Simulation summary

We ran r²SCAN on ZnS (zinc sulphide) (Pnma, No. 62) and found that its formation enthalpy is -0.9 eV atom⁻¹. In experiments on ZnS (zinc blende, F-43m), the formation enthalpy is -49.2 kcal/mol (298 K).
When Os$_2$BeSi$_2$ (I4/mmm, No. 139) is calculated with r²SCAN, the formation enthalpy is -0.4 eV atom⁻¹.
We ran r2SCAN+rVV10 on MgInCl$_3$ (Pnma, No. 62) and found that its formation enthalpy is -1.7 eV atom⁻¹.
We ran r²SCAN on B2 YZn (Pm-3m) and found that its formation enthalpy is -0.4 eV atom⁻¹. In the lab, YZn (Pm-3m) shows a formation enthalpy of -89.79 kJ/mol (powder, 298 K, zinc vapour pressure by dew point).
We ran r2SCAN+rVV10 on Ta$_4$N$_5$ (I4/m, No. 87) and found that its formation enthalpy is -1.3 eV atom⁻¹.
We ran r²SCAN on SrMg$_2$N$_2$ (P$\bar{3}$m1, No. 164) and found that its formation enthalpy is -0.9 eV atom⁻¹.
When ScAlO$_3$ (scandium aluminate) (R3m, No. 160) is calculated with r2SCAN+rVV10, the formation enthalpy is -3.6 eV atom⁻¹.
When Pt$_{17}$Ag$_4$Ge$_3$ (P$\bar{1}$, No. 2) is calculated with r²SCAN, the formation enthalpy is -0.2 eV atom⁻¹.
When altaite (lead telluride) is calculated with r2SCAN+rVV10, the formation enthalpy is -0.5 eV atom⁻¹. Measurements on PbTe (Fm-3m) find a formation enthalpy of -70.7 kJ/mol, or -0.366 eV/atom (298 K).
When Ruddlesden–Popper NaLaTiO$_4$ is calculated with r²SCAN, the formation enthalpy is -3.2 eV atom⁻¹.
We ran r²SCAN on KAlPH (P3m1, No. 156) and found that its formation enthalpy is -0.6 eV atom⁻¹.
We ran r2SCAN+rVV10 on YBiO$_4$ (P4/nbm, No. 125) and found that its formation enthalpy is -2.3 eV atom⁻¹.